{"compound": "OsO2", "space_group": "P42/mnm", "system": "(100) surface, 8.9 Å film", "method": "DFT (PBEsol)", "WF [eV]": 5.40}
{"compound": "HfNiSi2", "space_group": "Pmn21", "system": "(100) surface, 3.8 Å film", "method": "vdW-DF", "WF [eV]": 4.27}
{"compound": "Pd", "space_group": "Fm-3m", "system": "(110) surface, 5.6 Å film", "method": "DFT (LDA)", "WF [eV]": 5.35, "experiment": "work function = 5.13 eV ((110) face, Experiment quoted from Yagi et al.)"}
{"compound": "hexagonal HfN", "space_group": "P6_3/mmc", "system": "(10-10) face, 10.9 Å thin film", "method": "DFT (r2SCAN)", "WF [eV]": 3.97, "experiment": "HfN (Fm-3m): work function = 3.7 eV"}